First-principles data

Crystal, Space group, Method, Result, experiment
AlB2-type NbB2, P6/mmm, r2SCAN0, lattice constant a 3.100 Å; lattice constant c 3.271 Å, "a = 3.09, c = 3.3 Å (hexagonal)"
pyrite-type NiS2, Pa-3, PBE+U, volume 16.5 Å³/atom, volume = 15.33 Å³/atom (diffraction)
ZrB12, Fm-3m, r2SCAN0, isotropic shear modulus 215 GPa; isotropic Young's modulus 500 GPa; isotropic Poisson's ratio 0.165; elastic constant C11 443 GPa; elastic constant C12 152 GPa; elastic constant C13 152 GPa, "C11 = 443 GPa (low-temperature measurement), C12 = 129 GPa (low-temperature measurement)"
NaCl-type cerium monosulfide, -, "PET-OMat (a learned potential that was trained on PBE), at its own relaxed structure and not DFT's", energy of formation -2.04 eV/atom, formation enthalpy = -459.4 kJ/mol (298 K)
cesium triborate, P212121, vdW-DF2, lattice constant a 6.040 Å; lattice constant b 8.565 Å; lattice constant c 9.936 Å, "a = 6.18, b = 8.48, c = 9.17 Å (diffraction, on the paper's own axes)"
La3LuSe6, Pnnm, HSE06+D3, lattice constant a 14.472 Å; lattice constant b 17.395 Å; lattice constant c 4.113 Å, "a = 14.62, b = 17.574, c = 4.154 Å (193 K, diffraction, on the paper's own axes)"
barite (barium sulfate), -, PBE, volume 15.1 Å³/atom, "volume = 14.44 Å³/atom (293 K, diffraction)"
ordered In0.5Al0.5P, I-42d, B3LYP, lattice constant a 5.747 Å; lattice constant c 11.440 Å, -